Calculated properties

Within r²SCAN, MgMnPd in P4/nmm is found to have a ρ of 6.32 g/cm³, a ΔE vs. competing phases of 56 meV/atom, a cohesive energy Ec of 3.44 eV/atom and a density of states at the Fermi level of 0.42 per eV per atom.

Sc₂HfN₃ in P3̄m1 was studied in r²SCAN, where its ρ equals 7.52 g/cm³, its ΔE vs. competing phases equals 13 meV/atom, its cohesive energy Ec equals 6.95 eV/atom and its density of states at the Fermi level equals 0.17 per eV per atom.

Within HSE06, PdP₂ in C2/c is found to have a computed minimum direct band gap of 1.36 eV.

BN in P6₃/mmc (carriers: holes) was studied in PBEsol, with HSE06's band energies, where its full-matrix-element hole mobility along the axis where it is largest equals 150 cm²/Vs, its basal-plane hole mobility (tetragonal, trigonal or hexagonal crystal) equals 150 cm²/Vs, its c-axis hole mobility (tetragonal, trigonal or hexagonal crystal) equals 16 cm²/Vs, its weighted hole mobility μ(m*_DOS/me)^(3/2) equals 2100 cm²/Vs, its τm (holes) equals 95 fs and its magnitude of the Seebeck coefficient at a hole concentration of 10¹⁸ cm⁻³ in that model equals 700 uV/K.

The (101) surface of chalcopyrite ZnGeAs2 in I-42d was studied in r²SCAN, where its surface energy σ equals 0.75 J/m².

Within HSE06, ordered SnSe₀.₂S₀.₈ in Cmc2₁ is found to have a computed Eg of 1.60 eV. In experiments on SnSe0.2S0.8 (alloy, orthorhombic, Pnma), the smallest direct gap is 1.2 eV (film, UV-Vis transmission).

Within PBEsol, a (010) slab of Os₈Al₄Ge₃Si₆ in Cc is found to have a surface energy σ of 2.38 J/m².

Within r²SCAN, SrNb₂V₂O₁₁ in Cc is found to have a volume per atom of 14.7 Å^3/atom.

RbGa₅SnP₆ in P3m1 was studied in HSE06, where its net magnetic moment μ equals 0.00 μ_B/atom.

Within r²SCAN, TlBa3Cu8Te2Se6 in P4/mmm is found to have a rigidity modulus of 17 GPa and a Young modulus of 47 GPa.

half-Heusler HfIrSb in F4̄3m was studied in r²SCAN, where its ρ equals 13.09 g/cm³, its ΔE vs. competing phases equals -280 meV/atom and its cohesive energy Ec equals 6.39 eV/atom.

Mg3BiN in P63/mmc was studied in r²SCAN+rVV10 (remark: the magnetic order is undecided), where its maximum on-site magnetic moment equals 0.06 Bohr magnetons, its magnetization equals 0.01 T and its unsigned degree of spin polarisation at EF equals 52 %.

Within r²SCANh, TlTaO₃ in Pm3̄m is found to have a computed minimum direct band gap of 1.49 eV, a computed band gap in the presence of spin-orbit coupling of 1.34 eV, a ρ of 10.95 g/cm³ and a ΔE vs. competing phases of 105 meV/atom.

Within r²SCAN+rVV10, Na2Ca2N in P-3m1 is found to have a volume per atom of 28.5 Å^3/atom.

BaSiI in I41/a was studied in r²SCAN, where its net magnetic moment μ equals 0.00 μ_B/atom.

Within r²SCAN with the gap of HSE06, with independent particles, bixbyite In₂O₃ in Ia3̄ is found to have a maximum principal long-wavelength index of refraction of 1.99 and a Wemple–DiDomenico oscillator energy of 8.0 eV.

PrBr₂ in I4/mmm was studied in rev-vdW-DF2 (remark: 4f moments left out), where its net magnetic moment μ equals 0.00 μ_B/atom.

Within r²SCAN, TiTaO₃N in P2₁2₁2₁ is found to have a ρ of 8.17 g/cm³, a ΔE vs. competing phases of 105 meV/atom and a cohesive energy Ec of 6.97 eV/atom.

A (101̄0) slab of Ag₃Au₂Sb in P6̄2m was studied in r²SCAN+rVV10, where its surface energy σ equals 0.88 J/m².

Tl2In in I4/mmm was studied in optB86b-vdW, where its formation energy from the elements equals 0.01 eV/atom.

In5AsP4 in I-4 was studied in r²SCAN+rVV10, where its net magnetic moment μ equals 0.00 μ_B/atom.

WOF2 in I4/m was studied in r²SCAN+U, where its computed minimum direct band gap equals 1.68 eV.

Within r²SCAN, NbMn₂P₁₂ in C2/c is found to have a compression modulus of 140 GPa.

Within r²SCAN+rVV10 with independent particles and HSE06's gap, at long wavelengths, K₁₂Pr₁₀Se₃S₂₀ in P2 (gap: HSE06, wavelength: 589, thickness: 500) is found to have a n(0) (IPA) of 2.21 and an independent-particle birefringence Δn in the long-wavelength limit of 0.238.